Formula & Symmetry & Case & experimental value & Theory & Remark & V/N [Å³ per atom] \\
\hline
Co$_3$Li$_4$O$_8$Ru & R$\bar{3}$m & - & - & CHGNet 0.3.0 (machine-learned potential) & - & 8.6 \\
TaW$_7$ & C2/m & - & - & r²SCAN & - & 16.1 \\
K2NiF4-type barium orthostannate & - & ε$_{biax}$ = -3% in the (110) plane & unstrained Ba2SnO4 (I4/mmm): volume 16.17 Å³/atom (diffraction) & rigid-ion Morse (force field) & - & 15.7 \\
ordered PbCdS$_{1.75}$Se$_{0.25}$ & Cm & uniaxial strain ∥ [001]: +1.2% & - & PBEsol & - & 28.5 \\
LaNaO$_6$Zr$_2$ & Imm2 & - & - & PBEsol & - & 13.4 \\
ordered GaTe$_{0.5}$S$_{0.5}$ & Ima2 & ε$_{biax}$ = +0.75% in the (001) plane & - & PET-OMat-S (machine-learned potential) & - & 26.6 \\
C$_2$WZr & P$\bar{6}$m2 & - & - & revPBE & - & 11.9 \\
ordered In$_{0.75}$Al$_{0.25}$P$_{0.5}$As$_{0.5}$ & Cm & ε$_{biax}$ = +4.5% in the (100) plane & - & PBEsol & - & 26.9 \\
Be$_2$Se$_2$Te$_3$Zn$_3$ & R3m & - & - & PBE & - & 24.5 \\
orthorhombic ZnSiN2 & Pna21 & - & - & CHGNet 0.3.0 (machine-learned potential) & - & 10.6 \\
AlB$_3$N$_4$ & R3m & - & - & rVV10 & - & 9.9 \\
ordered Ba$_{0.5}$Ca$_{0.5}$HfO$_3$ & Pmm2 & - & - & SevenNet-0 (machine-learned potential) & - & 14.5 \\
vysotskite (palladium sulfide) & - & under an applied pressure of 3 GPa & PdS (P42/m) at ambient pressure: volume 17.08 Å³/atom (diffraction) & MACE-MPA-0 (machine-learned potential) & - & 17.6 \\
HfSi$_3$Ti$_2$ & Cmmm & under an applied pressure of 4 GPa & - & r²SCAN & - & 15.0 \\
ordered W$_{0.5}$Mo$_{0.5}$ & R$\bar{3}$m & - & - & MACE-MPA-0 (machine-learned potential) & - & 16.3 \\
Hf2Ta2NbC5 & R-3m & -1% biaxial strain in the (0001) plane & - & SevenNet-l3i5 (machine-learned potential) & - & 11.6 \\
AgRu & Cmmm & under an applied pressure of 9 GPa & - & MACE-MPA-0 (machine-learned potential) & - & 15.1 \\
ordered Ge$_{0.125}$Si$_{0.875}$ & P$\bar{4}$3m & - & - & GFN1-xTB (tight binding) & - & 22.3 \\
Al$_3$In$_4$N$_8$Y & Cm & - & - & PET-MAD-S 1.6 (machine-learned potential) & - & 13.7 \\
B$_4$GdRu & Pbam & - & - & PBE+U & - & 10.4 \\
NbY & Cm & uniaxial strain ∥ [100]: -3% & - & MACE-MPA-0 (machine-learned potential) & doubtful: it relaxed to a cell whose proportions differ from the given one's by over 8% & 24.6 \\
B20 cobalt monosilicide & - & - & - & WC & - & 10.7 \\
Li2O & Fm-3m & - & volume 8.26 Å³/atom (diffraction) & PBE+D3 & - & 8.1 \\
ordered Hf$_{0.5}$Ti$_{0.5}$O$_2$ & Pc & - & - & PBEsol & - & 10.7 \\
hafnium oxide & P4$_2$/nmc & under an applied pressure of 12 GPa & HfO2 (P21/c) at ambient pressure: volume 11.53 Å³/atom (diffraction) & PET-OMat-S+D3(BJ) (machine-learned potential) & - & 10.4 \\
Mg$_2$Nb$_2$O$_8$V & C2/c & - & - & PBE+U & - & 11.7 \\
CdMnO3 & I4/mcm & - & - & PBEsol & - & 10.1 \\
Ga2B2N3Sb & Amm2 & - & - & PET-OMAD-S (machine-learned potential) & - & 22.0 \\
Ba2HfRuO6 & P4/mmm & -0.8% biaxial strain in the (001) plane & - & r²SCAN & not the ground state & 13.6 \\
alpha-lithium aluminate & R$\bar{3}$m & ε$_{biax}$ = +0.75% in the (0001) plane & unstrained LiAlO2 (P41212): volume 10.43 Å³/atom (345 K, diffraction) & rigid-ion Morse (force field) & - & 8.0 \\
ordered Cd$_{0.875}$Hg$_{0.125}$S & Cm & - & - & Stillinger-Weber (force field) & - & 24.9 \\
ordered LaCl$_{1.5}$Br$_{1.5}$ & P$\bar{6}$ & - & - & PET-MAD-S 1.6 (machine-learned potential) & - & 29.0 \\